Calculated properties

[r2SCAN] La₃Bi₂Te [Immm]: volume = 36.0 Å³ per atom
[r2SCAN] Mg₂Si₅N₈ [Cc]: volume = 11.2 Å³ per atom
[r2SCAN] Lu2(CN2)3 [R-3c]: volume = 15.2 Å³ per atom [experiment: volume 15.13 Å³/atom (293 K, diffraction)]
[r2SCAN+rVV10] CdBe₄Te₅ [I4̄]: volume = 24.4 Å³ per atom
[optB86b-vdW] Ta₈Ir [R3̄]: volume = 17.3 Å³ per atom
[r2SCAN] PdAg₅ [Cmmm]: volume = 16.9 Å³ per atom
[r2SCAN+rVV10] Cu2ZnGeTe4 [I-42m], no spin: volume = 26.8 Å³ per atom
[r2SCAN] Ti₅Sn₂ [R3̄m]: volume = 18.5 Å³ per atom
[r2SCAN] 4H-zinc sulfide: volume = 19.6 Å³ per atom [experiment: volume 19.81 Å³/atom (4-layer polytype, diffraction)]
[r2SCAN] YTaB₄ [P6/mmm]: volume = 10.3 Å³ per atom
[r2SCAN+rVV10] Ge₂SiAs₃ [C2/m]: volume = 23.4 Å³ per atom
[r2SCAN] AuInO₂ [P6₃/mmc]: volume = 14.8 Å³ per atom